orthorhombic TaRh6Sb in Pmmn; r²SCAN; calculated band gap 0.00 eV
rhombohedral Al2S3 in R3m, no spin; r2SCAN+rVV10; calculated band gap 2.62 eV; vs experimental value: Al2S3 (P61): band gap = 4.1 eV
LaSbTe3 in P2/c; r2SCAN+rVV10; calculated band gap 0.00 eV
orthorhombic SrInAlO4 in Pnma; r²SCAN; calculated band gap 3.21 eV
orthorhombic Ba2CrS4 in Pnma; HSE06; calculated band gap 1.76 eV
hexagonal SnMoN2 in P-6m2; r2SCAN+rVV10; calculated band gap 0.00 eV
orthorhombic CrSi3 in Fmmm; r²SCAN; calculated band gap 0.00 eV
rhombohedral Ca3N2 in R32; DD-RSH-CAM; calculated band gap 1.57 eV; vs experimental value: Ca3N2 (α, anti-bixbyite, Ia-3): band gap = 1.55 eV
monoclinic SrB2O3(OH)2 in P2_1; HSE06; calculated band gap 7.20 eV
orthorhombic Na2ZnH2O in Cmc2_1; GW (G0W0 from HSE06); calculated band gap 5.79 eV
orthorhombic CrSeBr in Pmmn; r2SCAN+rVV10; calculated band gap 0.51 eV
triclinic Y2NbS5 in P1; r2SCAN+rVV10; calculated band gap 0.00 eV
orthorhombic CdSbAs in I2_12_12_1; HSE06+D3; calculated band gap 0.46 eV
rock-salt AlSb, no spin; r2SCAN+rVV10; calculated band gap 0.00 eV; vs experimental value: AlSb (sphalerite, F-43m): band gap = 1.58 eV (300 K, indirect)
Ti3O5 in C2; r2SCAN+U; calculated band gap 0.53 eV; vs experimental value: Ti3O5 (C2/m): band gap = 0.3 eV (single crystal, 295 K, onset of optical conductivity from polarized reflectivity)
AgNbO3 in C2/c; G0W0 with spin-orbit coupling; calculated band gap 3.85 eV; vs experimental value: AgNbO3 (perovskite): band gap = 2.8 eV
tetragonal Tl2HgSnTe4 in I-42m; G0W0 with spin-orbit coupling; calculated band gap 0.55 eV
tetragonal NaMgSb in P4/nmm; HSEsol; calculated band gap 1.57 eV
YCoO3 in Pnma; HSE06; calculated band gap 3.20 eV
monoclinic BiGaO3 in Pm; r²SCAN; calculated band gap 2.61 eV
monoclinic Nd2CuAlO6 in P2_1/c; HSE06 (remark: 4f levels left out); calculated band gap 2.46 eV
Y2MoN3 in C2/m; r²SCAN; calculated band gap 0.00 eV
Pb2ReTcO6 in Imma; HSE06; calculated band gap 0.00 eV
Y2SbTeCl in R3m; HSE06; calculated band gap 1.03 eV